First-principles data

Within HSE06@PBE, wurtzite Si0.5Ge0.5 (-0.8% biaxial strain in the (0001) plane) is found to have a computed electronic band gap of 0.96 eV. Experimentally, Si0.5Ge0.5 (alloy, amorphous) has an optical gap of 1.45 eV (film, hydrogenated a-Si,Ge:H, about 50 at.% Ge, glow discharge, Tauc plot).
TiN (space group P63/mmc) was studied in PET-OMat-S (machine-learned potential), where its average volume per atom equals 9.9 Å³ per atom. In the lab, TiN (Fm-3m) shows a volume of 9.49 Å³/atom (diffraction).